First-principles data

compound	space group	method	remark	result	experiment
monoclinic (HClO)2(Cl2)	P21/c, #14	PBE+D3	-	energy of formation -0.38 eV per atom	-
tetragonal Li3NiOF3	P4/mmm, #123	HSE06 hybrid DFT	-	net moment 0.00 μB per atom	-
tetragonal lithium beryllium zinc antimonide Li2BeZnSb2	I-42d, #122	r2SCAN meta-GGA	-	shear modulus 43.5 GPa; Young's modulus 103 GPa	-
tetragonal intermetallic YPt2Ga2	P4/nmm, #129	r2SCAN meta-GGA	-	density 11.26 g/cm³; cohesive energy 5.28 eV/atom; states at Fermi level 0.48 per eV per atom	-
K2MnF6	Fm-3m	r2SCAN+U	-	density 3.07 g/cm³; energy above competing phases 5 meV/atom	density 2.891 g/cm³ (cubic, K2PtCl6 type, X-ray diffraction)
orthorhombic rubidium cobalt oxide Rb2CoO3	Cmcm, #63	DFT (PBE)	-	largest atomic moment 2.47 μB; magnetisation 0.00 T; lead of parallel spins over the best other order -235 meV per magnetic atom	-
graţianite (Bi2MnS4)	-	r2SCAN meta-GGA	-	energy of formation -0.62 eV per atom	-
rhombohedral Be2(BO3)F	R32, #155	r2SCAN meta-GGA	-	bulk modulus 132 GPa	-
hexagonal tantalum manganese boride TaMnB	P-62m, #189	r2SCAN meta-GGA	-	net moment 0.00 μB per atom	-
hexagonal Ge3Si2O10	P-6, #174	DFT (PBE)	-	volume 22.2 Å³ per atom	-
orthorhombic intermetallic Cs3LiSn4	Cmc21, #36	r2SCAN meta-GGA	-	volume 45.9 Å³ per atom	-
tetragonal intermetallic SrIrSn3	I4mm, #107	DFT (PBE)	-	volume 26.4 Å³ per atom	-
Ca2Pd2Al	C2/c	r2SCAN meta-GGA	-	volume 21.7 Å³ per atom	-
rhombohedral radium barium selenide RaBaSe2	R-3m, #166	r2SCANh	-	theoretical least direct gap 3.17 eV; density 5.65 g/cm³; energy above competing phases 3 meV/atom	-
monoclinic magnesium nickel aluminum oxide Mg3Ni2Al2O8	C2/m, #12	DFT (PBEsol)	-	largest atomic moment 1.26 μB; magnetisation 0.00 T; lead of parallel spins over the best other order -252 meV per magnetic atom	-
tetragonal dysprosium indium germanide Dy2InGe2	P4/mbm, #127	r2SCAN meta-GGA	4f moments left out	net moment 0.00 μB per atom	-
rhombohedral cadmium manganese oxide CdMn3O4	R-3m, #166	r2SCAN+U	-	energy of formation -1.80 eV per atom	-
cubic intermetallic VCo	Pm-3m, #221	r2SCAN meta-GGA	-	energy of formation -0.15 eV per atom	-
tetragonal HoBi2O4Br	P4/mmm, #123	r2SCAN+rVV10	-	energy of formation -2.24 eV per atom	-
cubic sodium palladium platinum hydride Na2PdPtH6	Fm-3m, #225	HSE06 hybrid DFT	-	theoretical band gap 0.00 eV	-
Li3NbS4	I-43m	DFT (PBE)	-	energy of formation -1.05 eV per atom	-
tetragonal intermetallic Ti4Nb13	I4/m, #87	r2SCAN meta-GGA	the magnetic order is undecided	largest atomic moment 0.12 μB; magnetisation 0.05 T; size of the spin polarisation at Fermi level 0.0 %; lead of parallel spins over the best other order 0.0 meV per magnetic atom	-
Rb2MnTe2	Ibam	r2SCAN meta-GGA	-	volume 39.9 Å³ per atom	volume 39.08 Å³/atom (diffraction)
trigonal radium barium titanium selenide RaBaTi2Se6	P3m1, #156	HSEsol	-	theoretical band gap 0.29 eV	-
ScPt6Be3	P63mc	r2SCAN meta-GGA	-	net moment 0.00 μB per atom	-
tetragonal lithium osmium tungsten oxide LiOsWO6	P-421m, #113	r2SCAN meta-GGA	-	largest atomic moment 0.97 μB; magnetisation 0.00 T; lead of parallel spins over the best other order -144 meV per magnetic atom	-
InNbS2	P-6m2	r2SCAN+rVV10	-	net moment 0.00 μB per atom	-
orthorhombic AgCuS (silver copper sulfide)	Cmcm, #63	HSE06 hybrid DFT	-	theoretical band gap 1.03 eV	AgCuS (room-temperature orthorhombic (beta), Cmc21): band gap 0.9 eV (optical diffuse reflectance)
AgFeO2	I-4m2	r2SCAN+U	-	largest atomic moment 3.71 μB; magnetisation 0.00 T; lead of parallel spins over the best other order -240.9 meV per magnetic atom	-
3R-silver nickelate	-	r2SCAN+U	-	net moment 0.25 μB per atom	-
filled skutterudite LaOs4As12	-	r2SCAN meta-GGA	-	density 9.47 g/cm³; energy above competing phases -24 meV/atom; cohesive energy 4.61 eV/atom; states at Fermi level 0.53 per eV per atom	-
NaSnP	P63mc	vdW-DF3-opt2	-	density 3.77 g/cm³; energy above competing phases -39 meV/atom	-